First-principles data

ScTa5C5 (space group Cm), no spin / r²SCAN / average volume per atom 12.1 Å3/atom
NbMo2Ga2 (space group P4/mbm) / r2SCAN+rVV10 / magnetic moment per atom 0.00 μB/atom
Cs2SnSe3 (space group C2/m), (001) surface / r2SCAN+rVV10 / surface formation energy 0.24 J/m^2
MgZnSe2 (space group Pmn21) / r²SCAN / bulk modulus B<sub>0</sub> 57 GPa
magnesium disulfate (space group P-1) / r²SCAN / average volume per atom 13.5 Å3/atom
ordered Mg<sub>0.25</sub>Hg<sub>0.75</sub>Te (space group P-43m) / SCAN / average volume per atom 34.0 Å3/atom
Cr<sub>12</sub>P<sub>7</sub> (space group P-6) / r2SCAN+rVV10 (remark: the magnetic order is undecided) / magnetic moment per atom 0.10 μB/atom
Bi<sub>2</sub>Sr<sub>2</sub>O<sub>2</sub>Te<sub>3</sub> (space group C2/m) / HSE06+D3 / formation enthalpy -1.49 eV per atom
Ca7LaF16 (space group Fm-3m) / PBE0 (remark: the magnetic order is undecided) / magnetic moment per atom 0.00 μB/atom
CoY<sub>2</sub>Ge<sub>6</sub> (space group Fm-3m) / r²SCAN / mass per unit volume 6.66 g/cm^3 / cohesive energy of the solid 4.26 eV per atom / electronic DOS g(E<sub>F</sub>) 0.606 per eV per atom
In<sub>2</sub>Li<sub>2</sub>SiS<sub>6</sub> (space group Cc) / r2SCAN+rVV10 / calculated band-gap energy 2.60 eV; vs measured: band gap = 3.61 eV (powder)
Nb<sub>3</sub>SI<sub>3</sub>Br<sub>4</sub> (space group P3m1) / r²SCAN / r2SCAN-calculated ε<sub>inf</sub> 7.53
clinopyroxene calcium magnesium disilicate / derived from a search for surface states (r2SCAN) (remark: may differ on a face or cut of like energy) / surface band gap as a percentage of the bulk gap at the semi-local level 86 %
ZnKAs (space group P6<sub>3</sub>/mmc), neutral V<sub>Zn</sub>, in the zinc-rich limit / r²SCAN / energy of formation 2.23 eV
Zn<sub>24</sub>Hg<sub>7</sub>MgS<sub>32</sub> (space group Cm) / r2SCANh / calculated band-gap energy (incl. SOC) 2.51 eV / mass per unit volume 5.00 g/cm^3 / decomposition energy ΔE<sub>d</sub> (compound minus competing phases) 15 meV per atom
ZnMn<sub>3</sub>La<sub>2</sub>Ge<sub>4</sub> (space group P4<sub>2</sub>/mcm) / r²SCAN / shear elastic modulus 52 GPa / tensile modulus 129 GPa
LaAsO<sub>3</sub> (space group P2<sub>1</sub>/c) / r²SCAN / r2SCAN-calculated ε<sub>inf</sub> 4.26
BaGeN<sub>2</sub> (space group Cmce) / r²SCAN / magnetic moment per atom 0.00 μB/atom
Nb<sub>4</sub>Sr<sub>5</sub>O<sub>15</sub> (space group P-3c1) / HSE / calculated band-gap energy 4.39 eV; vs measured: optical gap = 4.04 eV (at an unstated temperature, from the onset of diffuse reflectance, on a powder)
bismuth magnesium titanate (space group R3) / r²SCAN / degree of flatness of the equilibrium particle shape 1
In<sub>4</sub>Er<sub>3</sub>Li (space group P4/mmm) / r2SCAN+rVV10 (remark: 4f moments left out; the magnetic order is undecided) / magnetic moment per atom 0.05 μB/atom
Al<sub>6</sub>Ru (space group Cmcm) / r²SCAN / minimum site-exchange energy of two unlike atoms 1.61 eV
Cu2ZnSnTe2Se2 (space group C2) / r²SCAN / formation enthalpy -0.35 eV per atom
In<sub>3</sub>CuZr<sub>5</sub> (space group P-62m) / GGA-PBEsol / mass per unit volume 7.68 g/cm^3 / decomposition energy ΔE<sub>d</sub> (compound minus competing phases) 48 meV per atom / electronic DOS g(E<sub>F</sub>) 1.05 per eV per atom
VCaF<sub>5</sub> (space group C2/c) / r²SCAN / formation enthalpy -3.69 eV per atom
CaGa2O4 (space group P21/c) / r²SCAN / STH level depth 2.87 eV / self-trapping energy of the hole polaron 1.221 eV
Cu2ZnGeSe2S2 (space group Pmn21), pair: Cu Zn / a learned potential, in random cells that it relaxed and DFT didn't / ordering energy ΔE<sub>ord</sub> from a machine-learned interatomic potential, in cells optimised with that potential and not with DFT 18 meV per atom
orthorhombic CaTiO3 (space group Pnma) / the study of doping limits (r2SCAN, against HSE06's band edges) / p-type pinning level E<sub>pin</sub> − E<sub>VBM</sub> 1.29 eV / E<sub>C</sub> − E<sub>F</sub> at the n-type doping limit -1.00 eV
rutile SnO2 (space group P42/mnm) / r2SCAN, of the electrons alone, at long wavelengths / refractive index (RI) 2.029 / birefringence Δn 0.086; vs measured: refractive index = 1.996 (tetragonal, at 589 nm), size of the birefringence = 0.1 (cassiterite, single crystal, natural gem)
ordered Ga<sub>0.5</sub>Al<sub>0.5</sub>Sb (space group R3m) / r²SCAN / average volume per atom 29.2 Å3/atom
ordered CdSe<sub>0.2</sub>S<sub>0.8</sub> (space group R3m) / HSE / calculated band-gap energy 1.68 eV
CrNi<sub>16</sub>Sr<sub>15</sub>O<sub>48</sub> (space group P1) / r2SCAN+U (remark: the magnetic order is undecided) / largest site-resolved magnetic moment 2.41 μB / volume magnetization μ<sub>0M</sub> 0.05 T / energetic preference for ferromagnetism over the lowest-lying alternative ordering 0.0 meV per magnetic atom